First-principles data

1. cubic Laves phase LuAl<sub>2</sub> (space group Fd-3m): PBEsol λ<sub>ep</sub> 0.378, conduction-electron mean free path at room temperature 6.726 nm
2. rock-salt ScP: r2SCAN λ<sub>ep</sub> 0.107, conduction-electron mean free path at room temperature 32.46 nm
3. alpha-Ca, P = 1 GPa: PBEsol λ<sub>ep</sub> 0.165, conduction-electron mean free path at room temperature 14.14 nm
4. B2 AuLu (space group Pm-3m): PBEsol λ<sub>ep</sub> 0.450, conduction-electron mean free path at room temperature 6.295 nm
5. fcc Au, P = 4 GPa: PBEsol λ<sub>ep</sub> 0.150, conduction-electron mean free path at room temperature 40.18 nm; vs experimental value: Au (Fm-3m) at ambient pressure: electron–phonon coupling constant 0.13 (femtosecond pump-probe reflectivity)
6. rock-salt LaSe (space group Fm-3m): PBEsol λ<sub>ep</sub> 0.372, conduction-electron mean free path at room temperature 6.808 nm; vs experimental value: electron–phonon coupling constant 0.42 (by McMillan's formula, quoted in Table S2 with specific-heat data)
7. B2 ScAg (space group Pm-3m), at 7.5 GPa: PBEsol λ<sub>ep</sub> 0.395, conduction-electron mean free path at room temperature 4.872 nm
8. Pd (space group Fm-3m): r2SCAN λ<sub>ep</sub> 0.393, conduction-electron mean free path at room temperature 7.832 nm
9. TiOs (space group Pm-3m), lattice parameters set to HfOs values: PBEsol λ<sub>ep</sub> 0.107, conduction-electron mean free path at room temperature 39.00 nm
10. bcc V, +0.5% [001] uniaxial strain: PBEsol (remark: doubtful) λ<sub>ep</sub> 1.552; vs experimental value: unstrained V (Im-3m): electron–phonon coupling constant 0.6 (empirical, from tunnelling or Tc measurements)
11. Ca<sub>3</sub>SiN (space group Pm-3m): PBEsol (remark: doubtful) λ<sub>ep</sub> 0.397
12. TaWN<sub>2</sub> (space group Imm2): PBEsol λ<sub>ep</sub> 0.613, conduction-electron mean free path at room temperature 5.280 nm
13. W<sub>3</sub>Ag (space group Pm-3m): r2SCAN λ<sub>ep</sub> 0.457, conduction-electron mean free path at room temperature 7.297 nm
14. CsCl-type TiRu, P = 4.5 GPa: PBEsol λ<sub>ep</sub> 0.139, conduction-electron mean free path at room temperature 35.03 nm
15. rock-salt LaSb (space group Fm-3m): PBEsol (remark: doubtful) λ<sub>ep</sub> 0.080, conduction-electron mean free path at room temperature 27.43 nm
16. CrB-type VB (space group Cmcm): PBEsol λ<sub>ep</sub> 0.185, conduction-electron mean free path at room temperature 15.41 nm